HSE06 run on trigonal RbGeSbBr₆ (P312), +2% [0001] uniaxial strain finished: computed Eg^dir = 3.486 eV
PBE0 run on tetragonal LaSi₂TaO₈ (I4̄) finished: computed Eg^dir = 5.545 eV
r2SCAN0 run on GaSb, [110], [001] shear strain component = +4.5% finished: computed Eg^dir = 1.597 eV, ΔE vs. the undeformed cell = 8.653 meV per atom, τ_shear = 2.254 GPa; vs expt.: unstrained GaSb (zincblende, F-43m): band gap 0.81 eV (4 K)
vdW-DF3-opt2 run on orthorhombic BaCaMgTe₃ (Cmcm), +3% (100) biaxial strain, out-of-plane dimension fixed finished: computed Eg^dir = 1.658 eV
HSE06 run on orthorhombic KAu₂PSe₄ (I222), pressurized to 1.5 GPa finished: computed Eg^dir = 1.578 eV
HSE06 run on rhombohedral LiYTeSe (R3m) finished: computed Eg^dir = 3.014 eV
MS0 run on trigonal Ga₂AlP₂As (P3m1), (0001)-plane biaxial strain: +2.4% finished: computed Eg^dir = 1.617 eV
HSE06 run on α-Sn (Fd3̄m), -3% [110] uniaxial strain (remark: doubtful) finished: computed Eg^dir = 0.382 eV; vs expt.: unstrained Sn (α (gray tin), Fd-3m): band gap 0.0 eV (zero-gap)